{"formula": "ScAgS2", "sg": "R-3m", "xc": "DFT-PBEsol", "volume [Å³ per atom]": 22.2}
{"formula": "ScMg3S4", "sg": "Cmmm", "xc": "r2SCAN+rVV10", "density of states within about 0.2 eV of the Fermi level [states/eV per atom]": 0.323}
{"formula": "strontia", "sg": "P4_2/mnm", "xc": "DFT (LDA)", "calculated band gap [eV]": 2.13, "experiment": "SrO (Fm-3m): band gap 5.8 eV"}
{"formula": "La3Sb2S", "sg": "P-3m1", "xc": "DFT-r2SCAN", "resistivity at 300 K [μΩ cm]": 47.6}
{"formula": "Cu7Si", "sg": "Fm-3m", "xc": "DFT-HSE06", "remark": "doubtful: the k-mesh, or the interpolation on it, may be too coarse", "density of states within about 0.2 eV of the Fermi level [states/eV per atom]": 0.224}
{"formula": "GaPO4", "sg": "I-4", "xc": "BLYP", "volume [Å³ per atom]": 15.5, "experiment": "GaPO4 (P3121): volume 12.74 Å³/atom (293 K, diffraction)"}
{"formula": "CuTiGe", "sg": "P-62m", "case": "cell parameters taken from TiPdGe", "xc": "DFT-PBEsol", "density of states within about 0.2 eV of the Fermi level [states/eV per atom]": 0.969}
{"formula": "HSe", "sg": "P-1", "xc": "DFT-r2SCAN", "volume [Å³ per atom]": 19.8}
{"formula": "In2AlGaSe4", "sg": "Cm", "xc": "rSCAN", "remark": "doubtful: it includes the strain energy of another functional's geometry", "energy of formation [eV per atom]": -0.69}
{"formula": "YTiN2", "sg": "R-3m", "case": "on the lattice of YHfN2", "xc": "DFT-PBEsol", "remark": "without LO-TO splitting", "top optical phonon [cm⁻¹]": 514}
{"formula": "SnCdAg2STe3", "sg": "Cm", "case": "ε_[010] = -1%, uniaxial", "xc": "DFT-r2SCAN", "energy relative to the unstrained cell [meV/atom]": 0.405, "uniaxial stress, positive in tension [GPa]": -0.412}
{"formula": "Al3Ru4W", "sg": "I4/mmm", "xc": "DFT-r2SCAN", "volume [Å³ per atom]": 13.7}
{"formula": "AlGaPSb", "sg": "P3m1", "xc": "DFT-r2SCAN", "energy of formation [eV per atom]": -0.38}
{"formula": "AgCs5I4", "sg": "I4/mmm", "xc": "DSH", "calculated smallest direct gap [eV]": 2.925}
{"formula": "AlInP2", "sg": "P-4m2", "case": "biaxially strained by +1.5% in the (110) plane", "xc": "SevenNet-l3i5 (machine-learned potential)", "volume [Å³ per atom]": 23.9}
{"formula": "LaTiC", "sg": "Pmmn", "xc": "DFT-PBEsol", "remark": "doubtful", "Drude plasma energy (mean over directions) [eV]": 3.120}